Ge3PbTe4 in No. 160, at 3 GPa | hybrid DFT (HSE06) | calculated direct band gap: 0.676 eV | median optical transition energy E_med: 2.251 eV
SiO2 in Fd-3m, +3% uniaxial strain along [111] | PBE0@PBE | calculated direct band gap: 7.798 eV; vs experiment: unstrained SiO2 (P42/mnm): optical gap = 8.75 eV (single crystal, 290 K, optical absorption threshold)